{"formula": "trigonal SnTiSe2Te2", "sg": "P3m1", "xc": "HSE06+D3(BJ)", "calculated electronic band gap [eV]": 0.0}
{"formula": "TaPt2SSe5", "sg": "P3m1", "case": "at 1 GPa", "xc": "DFT-LDA", "calculated electronic band gap [eV]": 0.0}
{"formula": "Sc2S", "sg": "P4/nmm", "case": "+1.5% biaxial strain in the (100) plane", "xc": "HSE06 hybrid DFT", "calculated electronic band gap [eV]": 0.0}
{"formula": "chalcopyrite CuBSe2", "case": "uniaxially strained by -1.5% along [110]", "xc": "RS-DDH", "calculated electronic band gap [eV]": 2.3}
{"formula": "KNa3C4N4", "sg": "Pm", "xc": "HSE06 hybrid DFT", "calculated electronic band gap [eV]": 7.2}
{"formula": "rhombohedral BN", "xc": "DD-RSH-CAM", "calculated electronic band gap [eV]": 6.4, "experiment": "optical gap 5.95 eV (3-layer polytype, 8 K, micro-photoluminescence)"}
{"formula": "rhombohedral Ba4N2HBr", "sg": "R-3m", "xc": "DSH", "calculated electronic band gap [eV]": 2.8}
{"formula": "rhombohedral YLuO3", "sg": "R32", "case": "fixed YScO3 cell", "xc": "DD-RSH-CAM", "calculated electronic band gap [eV]": 7.6}
{"formula": "tetragonal Sr2K2NiO2Te2", "sg": "I4/mmm", "xc": "HSE06 hybrid DFT", "remark": "not the ground state", "calculated electronic band gap [eV]": 1.5}
{"formula": "cubic ZrS2", "sg": "Fd-3m", "xc": "TASK", "calculated electronic band gap [eV]": 1.3, "experiment": "ZrS2 (1T, P-3m1): band gap 1.68 eV"}
{"formula": "B2 MnPd", "case": "ε_biax = -2.4% in the (001) plane", "xc": "r2SCAN meta-GGA", "remark": "not the ground state", "calculated electronic band gap [eV]": 0.0, "experiment": "unstrained MnPd (P4/mmm): band gap 0 eV (metallic, no gap)"}
{"formula": "MoW3O12", "sg": "Pm", "case": "+0.8% biaxial strain in the (001) plane", "xc": "HSE06 hybrid DFT", "remark": "doubtful: two programs disagree under PBEsol", "calculated electronic band gap [eV]": 2.4}
{"formula": "KSrI3", "sg": "Cmcm", "case": "at 2 GPa", "xc": "HSE06 hybrid DFT", "calculated electronic band gap [eV]": 4.6}
{"formula": "wurtzite CdSe", "case": "uniaxially strained by +1.5% along [11-20]", "xc": "r2SCAN meta-GGA", "calculated electronic band gap [eV]": 1.1, "experiment": "unstrained CdSe (hexagonal, P63mc): band gap 1.7 eV"}
{"formula": "tetragonal MgZr2Rh", "sg": "P4mm", "case": "uniaxial [110] strain of +1.5%, laterally clamped", "xc": "LAK", "calculated electronic band gap [eV]": 0.0}
{"formula": "tetragonal Sc2CuAuC", "sg": "P4/mmm", "case": "external pressure of 4 GPa", "xc": "HSE06 hybrid DFT", "calculated electronic band gap [eV]": 0.0}